First-principles data

[GGA-PBE] K2AuTlI6 [P4/mmm]: D(E) averaged from about 0.2 eV below to about 0.2 eV above E_F = 0.332 states/eV per atom
[r²SCAN] rutile molybdenum dioxide [P4₂/mnm, tetragonal]: D(E) averaged from about 0.2 eV below to about 0.2 eV above E_F = 0.196 states/eV per atom, spin polarization ratio near the Fermi energy = 100 %, max. atomic spin moment m_s = 1.190 μ_B
[r²SCAN] WVO4 [I-4m2], at 5 GPa: D(E) averaged from about 0.2 eV below to about 0.2 eV above E_F = 0.314 states/eV per atom
[DFT-LDA] Na4Cd2CS2 [P4/mmm]: D(E) averaged from about 0.2 eV below to about 0.2 eV above E_F = 0.383 states/eV per atom
[GGA-PBE] orthorhombic InNiZr₂Zn [Cmmm, orthorhombic]: D(E) averaged from about 0.2 eV below to about 0.2 eV above E_F = 0.594 states/eV per atom
[WC] orthorhombic MnVHf [Imma, orthorhombic], -1% uniaxial deformation along [001]: D(E) averaged from about 0.2 eV below to about 0.2 eV above E_F = 0.679 states/eV per atom, strain energy per atom = 0.780 meV per atom, σ (uniaxial, tension positive) = -1.462 GPa
[rSCAN] CuPt-ordered Ga₂SbAs [R3m, rhombohedral]: D(E) averaged from about 0.2 eV below to about 0.2 eV above E_F = 0.017 states/eV per atom
[WC] trigonal VMoS₃Se [P3m1, trigonal], -1.2% (0001) biaxial strain: D(E) averaged from about 0.2 eV below to about 0.2 eV above E_F = 0.460 states/eV per atom, spin polarization ratio near the Fermi energy = -21.71 %, max. atomic spin moment m_s = 0.358 μ_B
[rSCAN] CoSnS3 [R3c], spins ferromagnetic (remark: doubtful): D(E) averaged from about 0.2 eV below to about 0.2 eV above E_F = 0.159 states/eV per atom, spin polarization ratio near the Fermi energy = 99.85 %
[SCAN] orthorhombic nickel diantimonide [Pnnm, orthorhombic], -2.4% (001) biaxial strain: D(E) averaged from about 0.2 eV below to about 0.2 eV above E_F = 0.379 states/eV per atom
[rSCAN] tetragonal Ru₂Ta₃ [P4/mmm, tetragonal], P = 4.5 GPa: D(E) averaged from about 0.2 eV below to about 0.2 eV above E_F = 0.926 states/eV per atom
[optB88-vdW] monoclinic NbTa₅C₃ [Cm, monoclinic], -1% (100) biaxial strain: D(E) averaged from about 0.2 eV below to about 0.2 eV above E_F = 0.247 states/eV per atom
[GGA-PBEsol] orthorhombic TiCsSSe [Pmm2, orthorhombic]: D(E) averaged from about 0.2 eV below to about 0.2 eV above E_F = 0.687 states/eV per atom, average Fermi velocity = 1.374 10⁵ m/s, spin polarization ratio near the Fermi energy = 80.98 %, max. atomic spin moment m_s = 0.824 μ_B
[DFT-LDA] tetragonal Mn₄SeTe₃ [P4mm, tetragonal] (remark: not the ground state): D(E) averaged from about 0.2 eV below to about 0.2 eV above E_F = 0.764 states/eV per atom, spin polarization ratio near the Fermi energy = 52.11 %, max. atomic spin moment m_s = 1.520 μ_B
[PW91] cubic perovskite MoNaO₃ (remark: doubtful): D(E) averaged from about 0.2 eV below to about 0.2 eV above E_F = 0.220 states/eV per atom
[MS2] cubic MoHf [Pm3̄m, cubic], in the TiMo lattice: D(E) averaged from about 0.2 eV below to about 0.2 eV above E_F = 1.432 states/eV per atom, average Fermi velocity = 5.131 10⁵ m/s
[PBEsol+SOC] beta-Pd₃Mg [Pm3̄m, cubic]: D(E) averaged from about 0.2 eV below to about 0.2 eV above E_F = 1.003 states/eV per atom
[GGA-PBEsol] monoclinic AlGa₃N₂Sb₂ [Cm, monoclinic]: D(E) averaged from about 0.2 eV below to about 0.2 eV above E_F = 0.196 states/eV per atom
[GGA-PBEsol] orthorhombic FeCo [Pmm2, orthorhombic], -3% (001) biaxial strain: D(E) averaged from about 0.2 eV below to about 0.2 eV above E_F = 0.944 states/eV per atom, spin polarization ratio near the Fermi energy = -56.29 %, max. atomic spin moment m_s = 2.548 μ_B, average in-plane stress (σ_xx + σ_yy)/2 (tensile > 0) = -15.21 GPa [observed: unstrained FeCo (Pm-3m): ordered moment = 2.9 μB (for Fe, ordered alloy, neutron diffraction and magnetometer)]
[DFT-LDA] orthorhombic indium arsenide [Pmmn, orthorhombic]: D(E) averaged from about 0.2 eV below to about 0.2 eV above E_F = 0.368 states/eV per atom
[GGA-PBE] orthorhombic CdCa₂Ge [Fmmm, orthorhombic], uniaxial [001] strain of +2%, laterally clamped: D(E) averaged from about 0.2 eV below to about 0.2 eV above E_F = 0.349 states/eV per atom, strain energy per atom = 1.872 meV per atom, σ (uniaxial, tension positive) = 1.316 GPa
[GGA-PBEsol] tetragonal Re₄Ru [I4/mmm, tetragonal], P = 3 GPa: D(E) averaged from about 0.2 eV below to about 0.2 eV above E_F = 0.949 states/eV per atom
[GGA-PBE] tetragonal Al₂CuCo [P4/mmm, tetragonal]: D(E) averaged from about 0.2 eV below to about 0.2 eV above E_F = 0.366 states/eV per atom, average Fermi velocity = 5.788 10⁵ m/s, spin polarization ratio near the Fermi energy = 2.31 %, max. atomic spin moment m_s = 0.521 μ_B
[r²SCAN] CdGePCl [P3m1]: D(E) averaged from about 0.2 eV below to about 0.2 eV above E_F = 0.229 states/eV per atom
[DFT-LDA] orthorhombic Ga₂B₂N₃P [Pmm2, orthorhombic], P = 2 GPa: D(E) averaged from about 0.2 eV below to about 0.2 eV above E_F = 0.186 states/eV per atom
[WC] B2 MoW [Pm3̄m, cubic]: D(E) averaged from about 0.2 eV below to about 0.2 eV above E_F = 0.527 states/eV per atom, average Fermi velocity = 6.310 10⁵ m/s
[r²SCAN] rock-salt indium antimonide: D(E) averaged from about 0.2 eV below to about 0.2 eV above E_F = 0.607 states/eV per atom, average Fermi velocity = 9.860 10⁵ m/s
[DFT-LDA] hexagonal WHfN₂ [P6̄m2, hexagonal], +1% (101̄0) biaxial strain: D(E) averaged from about 0.2 eV below to about 0.2 eV above E_F = 0.170 states/eV per atom, average Fermi velocity = 2.904 10⁵ m/s, strain energy per atom = 4.625 meV per atom, average in-plane stress (σ_xx + σ_yy)/2 (tensile > 0) = 6.901 GPa
[RPBE] GeSn5 [P3m1], -4.5% uniaxial strain along [0001], other dimensions held: D(E) averaged from about 0.2 eV below to about 0.2 eV above E_F = 0.091 states/eV per atom, strain energy per atom = 17.37 meV per atom, σ (uniaxial, tension positive) = -3.524 GPa
[GGA-PBEsol] GeSb2Te4 [R-3m], +2.4% biaxial strain in the (0001) plane: D(E) averaged from about 0.2 eV below to about 0.2 eV above E_F = 0.425 states/eV per atom, strain energy per atom = 5.992 meV per atom, average in-plane stress (σ_xx + σ_yy)/2 (tensile > 0) = 1.062 GPa
[LAK] orthorhombic MnLaSi₂ [Cmcm, orthorhombic], +2.4% (100) biaxial strain: D(E) averaged from about 0.2 eV below to about 0.2 eV above E_F = 0.469 states/eV per atom, spin polarization ratio near the Fermi energy = -19.24 %, max. atomic spin moment m_s = 3.462 μ_B [observed: unstrained MnLaSi2 (Cmcm): ordered moment = 2.07 μB (for Mn, 2 K, neutron powder diffraction)]
[AM05] orthorhombic V₂TiSi₆ [C222, orthorhombic]: D(E) averaged from about 0.2 eV below to about 0.2 eV above E_F = 0.333 states/eV per atom